Simulation summary

| Compound | Space group | System | Method | Remark | Result | lab value |
|---|---|---|---|---|---|---|
| Sr2PdAl2Ga | P-6m2 | - | PET-OMat-S (machine-learned potential) | - | Voigt–Reuss–Hill shear modulus 21.94 GPa; VRH-averaged elastic modulus E 56.40 GPa; C<sub>11</sub> 88.92 GPa; C<sub>12</sub> 43.72 GPa; C<sub>13</sub> 27.73 GPa; C<sub>33</sub> 47.01 GPa | - |
| Cu2O | Pn-3m | - | SevenNet-0 (machine-learned potential) | - | atomic volume 13.1 Å³/atom | volume = 12.96 Å³/atom (diffraction) |
| ordered Cd<sub>0.75</sub>Zn<sub>0.25</sub>Se<sub>0.25</sub>Te<sub>0.75</sub> | R3m, #160 | - | r2SCAN | without LO-TO splitting | maximum zone-center phonon frequency (no LO-TO splitting) 212 1/cm | - |
| orthorhombic germanium selenide | - | ε = +1% along [010], all other strain components zero | r2SCAN+rVV10 | - | lowest optical phonon frequency at Γ (imaginary shown as negative) 32.87 1/cm | - |
| BaFeTeO<sub>6</sub> | P312, #149 | - | r2SCAN | doubtful | atomic volume 14.9 Å³/atom | - |
| Au<sub>2</sub>CaSiS<sub>4</sub> | Pmn2<sub>1</sub>, #31 | - | DD-PBE0+SOC | - | theoretical band-gap energy 2.92 eV | - |
| rubidium silver indium iodide Rb<sub>2</sub>AgInI<sub>4</sub> | P2/m, #10 | - | PBEsol | - | atomic volume 40.3 Å³/atom | - |
| Mg2SnSe4 | I-42m | on the lattice of Mg2GeSe4 | r2SCAN | - | lowest optical phonon frequency at Γ (imaginary shown as negative) 72.53 1/cm; mean clamped-ion dielectric constant 5.202; polarization-averaged long-wavelength refractive index 2.281; refractive index difference n<sub>e</sub> − n<sub>o</sub> 0.000 | - |
| ordered Ga<sub>0.25</sub>Al<sub>0.25</sub>In<sub>0.5</sub>N | Pc, #7 | - | r2SCAN | - | avg. distance from Al to its 4 NNs 1.894 Å; avg. distance from In to its 4 NNs 2.163 Å | - |
| cadmium stannate | C2/m, #12 | - | HSE06 | doubtful: it includes the strain energy of another functional's geometry | ΔE<sub>f</sub> -1.30 eV atom⁻¹ | - |
| zirconium palladium nitride Zr<sub>2</sub>PdN | R3m, #160 | - | PBEsol | - | elastic-constant Debye temperature T<sub>D</sub> 370.7 K | - |
| Y2SeS2 | C2/c | - | LDA | - | atomic volume 25.3 Å³/atom | - |
| barium lutetium oxide Ba<sub>3</sub>Lu<sub>2</sub>O<sub>7</sub> | I4/mmm, #139 | under an applied pressure of 12 GPa | HSE06 | - | mean density of states in a window of roughly ±0.4 eV centred on E<sub>F</sub> 0.494 states/eV per atom | - |
| Na<sub>3</sub>AuC<sub>4</sub>N<sub>4</sub> | R3c, #161 | - | HSE06 | - | C<sub>13</sub> 13.21 GPa; C<sub>33</sub> 32.45 GPa; C<sub>44</sub> 3.15 GPa; ν (Hill average) 0.385; longitudinal sound velocity v<sub>l</sub> (polycrystalline) 2.972 km s⁻¹; polycrystalline transverse sound velocity 1.286 km s⁻¹ | - |
| ordered Mg<sub>0.5</sub>Hg<sub>0.5</sub>O | R-3m, #166 | under an applied pressure of 16 GPa | r2SCAN | - | atomic volume 11.8 Å³/atom | - |
| magnesium orthosilicate | P-3m1, #164 | +1.2% strain applied along the [11-20] axis | PBEsol | - | E<sub>strained</sub> − E<sub>unstrained</sub> 0.609 meV per atom; applied uniaxial stress (σ > 0 for tension) 1.533 GPa | - |
| Si5C4Ge | I-4m2 | - | PET-MAD-S 1.6 (machine-learned potential) | - | atomic volume 11.9 Å³/atom | - |
| AgAlSTe | I2<sub>1</sub>2<sub>1</sub>2<sub>1</sub>, #24 | - | r2SCAN | - | lattice parameter along the a axis 5.895 Å; b-axis lattice constant 6.285 Å; c-axis lattice parameter 11.07 Å; density 4.769 g/cm³; average nearest-neighbor distance 2.451 Å; avg. distance from Ag to its 4 NNs 2.716 Å | - |
| Nb-Cu compound NbCu<sub>2</sub> | I4/mmm, #139 | - | HSE06 | - | theoretical band-gap energy 0.00 eV | - |
| Au2In2BiSb | P-4m2 | +3% biaxial strain in the (001) plane, other dimensions held | HSE06 | without LO-TO splitting | maximum zone-center phonon frequency (no LO-TO splitting) 114 1/cm | - |
| Hf<sub>2</sub>Zr<sub>2</sub>TiCrN<sub>6</sub> | C2, #5 | - | PBEsol | not the ground state | ΔE<sub>f</sub> -1.62 eV atom⁻¹ | - |
| NdOs2Al2B | P4/mmm | - | TM | doubtful: the cell isn't fully relaxed | atomic volume 16.2 Å³/atom | - |
| ordered SnMoS<sub>0.5</sub>Se<sub>3.5</sub> | P3m1, #156 | using the Ti<sub>2</sub>Mo<sub>2</sub>SSe<sub>7</sub> cell parameters | rVV10 | - | theoretical band-gap energy 0.00 eV | - |
| Ga2Al4P3Sb3 | P3m1 | - | r2SCAN | - | lowest optical phonon frequency at Γ (imaginary shown as negative) 37.74 1/cm; direction-averaged lattice contribution to the thermal conductivity at 300 K 18.72 W/mK; phonon thermal conductivity perpendicular to the c-axis at 300 K 22.54 W/mK; orientation-averaged phonon thermal conductivity at 300 K for isotopically pure material 19.03 W/mK | - |
| zircon-type lutetium orthovanadate | - | (001) biaxial strain, ε = +2.4% | r2SCAN+rVV10 | - | theoretical band-gap energy 3.34 eV | unstrained LuVO4 (I41/amd): band gap = 3.87 eV (luminescence excitation spectra) |
| K3Sc3Se2STe3 | Cm | +1.6% uniaxial strain along [100], other dimensions held | PBEsol | without LO-TO splitting | maximum zone-center phonon frequency (no LO-TO splitting) 266 1/cm | - |
| SnSiO4 | Cmmm | +1% uniaxial strain along [001] | SCAN | - | E<sub>strained</sub> − E<sub>unstrained</sub> 1.532 meV per atom; applied uniaxial stress (σ > 0 for tension) 4.016 GPa | - |
| Ta-V-Ga compound TaV<sub>2</sub>Ga | P4/mmm, #123 | - | HSE06 | - | mean density of states in a window of roughly ±0.2 eV centred on E<sub>F</sub> 0.532 states/eV per atom; ⟨v<sub>F</sub>⟩ 2.524 10⁵ m/s; Voigt–Reuss–Hill shear modulus 80.64 GPa; VRH-averaged elastic modulus E 211.7 GPa; C<sub>11</sub> 284.2 GPa; C<sub>12</sub> 174.6 GPa | - |
| CaHgBr2 | R-3m | - | HSE06 | - | atomic volume 46.8 Å³/atom | - |
| Cr-Rh compound CrRh | P4/mmm, #123 | - | HSE12 | - | atomic volume 12.3 Å³/atom | - |
| Ag-La compound AgLa<sub>2</sub> | P4/mmm, #123 | - | HSE06 | - | lowest optical phonon frequency at Γ (imaginary shown as negative) 44.94 1/cm | - |
| Co-Pt-Al compound CoPt<sub>3</sub>Al<sub>4</sub> | R3, #146 | under an applied pressure of 4.5 GPa | EAM (force field) | - | atomic volume 14.4 Å³/atom | - |